Compound; Space group; Case; Functional; Remark; Result; expt.
LiCaCoH6 (lithium calcium cobalt hydride); F-43m; -; LDA; -; "minimum optical phonon frequency ω_min at the Γ point (imaginary modes negative) 205.9 cm^-1; mean clamped-ion dielectric constant 4.777; direction-averaged n(0) 2.186; optical birefringence (extraordinary minus ordinary) 0.000"; -
Lu2Al2GaN5 (lutetium aluminum gallium nitride); R-3m; -; HSE06; -; computed bandgap 2.17 eV; -
Y3LuGaB3 (yttrium lutetium gallium boride); Cm; -; SG4; -; volume 17.8 Å3/atom; -
AlSiP; P3m1; -; PET-MAD-S 1.6 (machine-learned potential); -; volume 20.5 Å3/atom; -
Nb2ReZn; P4/mmm; -; HSE06; without LO-TO splitting; highest optical phonon frequency at Γ 242 cm^-1; -
MgFe2SiP; I4mm; -; SevenNet-l3i5 (machine-learned potential); -; bulk modulus K 158 GPa; -
Rb2La2SSe3; P3m1; on the lattice of Cs2La2SSe3; r2SCAN; -; computed minimum direct band gap 2.990 eV; -
SnBr2; C2/m; at 2 GPa; rVV10; -; computed bandgap 1.48 eV; SnBr2 (Pnma) at ambient pressure: band gap 3.4 eV (powder, 300 K, diffuse reflectance)